DFT results

According to DFT-PBE, La2Ir2Ga3Sb3 (Cm) has a mean atomic volume of 23.3 Å3/atom.
At the LDA+SOC level, Hf2ZrSe3Te3 (No. 156) ((0001) biaxial strain, ε = +1%) shows a calculated energy band gap of 0.00 eV.
According to HSE06@PBE, CaSnO2 (P4mm) has a calculated direct gap Eg,dir of 2.432 eV.
At the hybrid DFT (HSE06) level, fluorite MgF2 (Fm-3m) shows a calculated direct gap Eg,dir of 8.907 eV. In the lab, MgF2 (P42/mnm) shows an optical gap of 11.8 eV (single crystal).
According to DFT-PBE, RbMg2BO3F2 (R32) has a mean atomic volume of 17.9 Å3/atom.
According to hybrid DFT (HSE06), RuWO5 (No. 129) has a net spin moment of 0.10 μ_B/atom.
According to DFT-PBEsol, NiSi2 (Fm-3m) has a formation energy from the elements of -0.44 eV/atom. Experimentally, NiSi2 (Fm-3m) has a formation enthalpy of -87.7 kJ/mol (thermochemical value of Oelsen and Samson-Himmelstjerna).
According to DFT-PBEsol, GaAl2 (No. 164) ([1-100]–[0001] shear strain: +3%) has an average nearest-neighbor distance ⟨dNN⟩ of 2.844 angstrom, a distance from gallium to the closest atom in its first coordination shell of 2.855 angstrom and a distance from Ga to its farthest first-shell neighbor of 3.213 angstrom.
At the optB88-vdW level, MgO (P4/mmm) shows an orientationally averaged effective hole mass (harmonic average) of 3.084 m₀.
At the DFT-PBE level, ordered W0.5Mo0.5O3 (No. 4) (+3% strain along [100], no Poisson relaxation) shows a calculated energy band gap of 0.89 eV.
At the DFT (LDA) level, Ta5Nb (Pmmm) shows a mean atomic volume of 17.6 Å3/atom.
According to DFT (r2SCAN), Si2GeSn (P3m1) (+0.8% biaxial strain in the (11-20) plane) has a strain along the (11-20) plane normal of -0.603 %.
At the PET-OMAD-S+D3(BJ) (machine-learned potential) level, TaNb2VO10 (No. 6) shows a mean atomic volume of 11.3 Å3/atom.
According to DFT-PBE, Ti2AgCu (No. 99) has a density of states within about 0.2 eV of the Fermi energy of 0.583 states/eV per atom and an average Fermi velocity of 3.724 10⁵ m/s.
According to rSCAN, a 2D slab of ScSbSe2Te has a calculated energy band gap of 1.39 eV.
According to DFT-PBE, Cd2AsF (P-6m2) has a formation energy from the elements of -0.82 eV/atom.